formula & symmetry & case & experimental value & method & result \\
\hline
Mg2HfTi3O10 & Cm & neutral O vacancy (site 4 of 10), 48-atom cell & - & HSE06 hybrid DFT & theoretical largest E_g near the Fermi energy 3.134 eV; theoretical ε(lowest unoccupied) − ε(highest occupied) 1.384 eV \\
BaVS2O8 & #148 & W_{V} defect, on 1 of 4 sublattice sites & - & r²SCAN+rVV10 & energy of substitution 6.58 eV \\
HfGeTe & #129 & (100) facet, thickness t = 7.7 Å & - & SevenNet-l3i5 (machine-learned potential) & surface energy σ 0.96 J m⁻² \\
Co & - & (0001)-oriented film, ~15 Å thick, outermost Co replaced by Ni & - & GGA-PBEsol & net magnetic moment μ 1.60 μB/atom \\
delafossite AgAlO2 & R-3m & (10-10) surface, 4.2 Å film & bulk AgAlO2 (3-layer polytype, R-3m): band gap 3.2 eV (powder, diffuse reflectance) & AM05 & theoretical energy gap 0.00 eV \\
TiNbGe & P-62m & (10-10) surface, 17.8 Å film & - & r2SCAN meta-GGA & surface energy σ 2.33 J m⁻² \\
Sb2SeTe2 & #12 & - & Sb2SeTe2 (alloy, R-3m): band gap 0.42 eV (98 K, FTIR) & r²SCAN+D3(BJ) & theoretical smallest valence-to-conduction band gap at the same k-point 0.265 eV \\
TaVO5 & #62 & In_{V} defect, on 1 of 4 sublattice sites & - & r2SCAN meta-GGA & total spin magnetic moment of the cell 2 Bohr magnetons; largest atomic spin magnetic moment 0.609 Bohr magnetons \\
Mg4Pd2Sn5 & P2/m & - & - & DFT-LDA & DOS near E_F (about ±0.4 eV) 0.396 states/eV per atom \\
RuFeCoGa & F-43m & Zn substituting for Co, 25% Zn & - & WC & DOS near E_F (about ±0.4 eV) 0.565 states/eV per atom; spin polarization near the Fermi level -9.10 %; total spin magnetic moment of the cell 16.8 Bohr magnetons; largest atomic spin magnetic moment 2.813 Bohr magnetons \\
TiAgZn6 & #123 & Mg_{Ti} defect, on 1 of 4 sublattice sites & - & GGA-PBEsol & DOS near E_F (about ±0.4 eV) 0.362 states/eV per atom \\
ordered Zr0.5Ti0.5As & #160 & - & - & GGA-PBEsol & DOS near E_F (about ±0.4 eV) 0.383 states/eV per atom \\